{"formula": "chalcopyrite silver gallium sulfide", "xc": "DFT (r2SCAN)", "calculated least direct gap [eV]": 1.54, "expt.": "band gap 2.6 eV (chalcopyrite, direct, approximate)"}
{"formula": "tetragonal Tl2TeBr6", "sg": "P4/mnc, tetragonal", "case": "at the r2SCAN+rVV10 geometry", "xc": "B3LYP", "calculated least direct gap [eV]": 3.25, "expt.": "optical gap 2.06 eV (optical)"}
{"formula": "NaB3O5", "sg": "P21/c", "xc": "HSE06+D3", "lattice constant a [Å]": 8.867, "lattice constant b [Å]": 11.038, "lattice constant c [Å]": 12.029, "cell angle β [degrees]": 90.07}
{"formula": "Heusler Ru2MnSi", "sg": "Fm-3m", "xc": "r²SCAN+rVV10", "lattice constant a [Å]": 5.868, "expt.": "a = 5.887 Å (powder)"}
{"formula": "tetragonal InNd4SbS9", "sg": "P43212, tetragonal", "xc": "AM05", "lattice constant a [Å]": 10.077, "lattice constant c [Å]": 27.745, "expt.": "a = 10.072, c = 27.829 Å (293 K, diffraction)"}
{"formula": "monoclinic KSb5S8", "sg": "Pc, monoclinic", "case": "at the r2SCAN+rVV10 geometry", "xc": "an optimally tuned hybrid with r²SCAN's spin-orbit coupling", "calculated band gap [eV]": 2.23, "expt.": "optical gap 1.82 eV (crystalline)"}
{"formula": "cubic perovskite TlMnCl3", "sg": "Pm-3m", "xc": "SCAN", "remark": "in its own antiferromagnetic order", "net moment [μB/atom]": 0.00}
{"formula": "hexagonal sodium peroxide", "sg": "P-62m, hexagonal", "xc": "r²SCAN+D4", "volume [Å³/atom]": 12.1, "expt.": "volume 12.40 Å³/atom (diffraction)"}
{"formula": "wurtz-stannite CdCu2SiS4", "xc": "BLYP", "volume [Å³/atom]": 20.8, "expt.": "volume 19.24 Å³/atom (diffraction)"}
{"formula": "CsHoZnTe3", "sg": "Cmcm", "xc": "AM05", "energy of formation [eV/atom]": -1.06}
{"formula": "YAlO3", "sg": "Pnma", "xc": "PBE+D3", "energy of formation [eV/atom]": -3.41, "expt.": "formation enthalpy -1813.4 kJ/mol (perovskite, 298 K)"}
{"formula": "trigonal antimony triiodide", "xc": "r²SCAN0", "calculated band gap [eV]": 3.81, "expt.": "band gap 2.2 eV"}
{"formula": "orthorhombic PdAg2O2", "sg": "Immm, orthorhombic", "case": "based on the r2SCAN crystal structure", "xc": "G₀W₀@r²SCAN, plus r²SCAN's shift by spin-orbit coupling", "calculated band gap [eV]": 0.89}
{"formula": "hexagonal Ni13Nd3B2", "sg": "P6/mmm, hexagonal", "xc": "BLYP", "volume [Å³/atom]": 14.0, "expt.": "volume 13.14 Å³/atom (diffraction)"}
{"formula": "half-Heusler SnPtTi", "xc": "PET-MAD (a learned potential that was trained on r²SCAN), at its own relaxed structure and not DFT's", "volume [Å³/atom]": 19.8, "expt.": "volume 19.48 Å³/atom (diffraction)"}
{"formula": "hexagonal close-packed titanium", "xc": "DFT-LDA", "bulk modulus [GPa]": 127, "expt.": "bulk modulus 108.4 GPa (α (hcp), 293 K)"}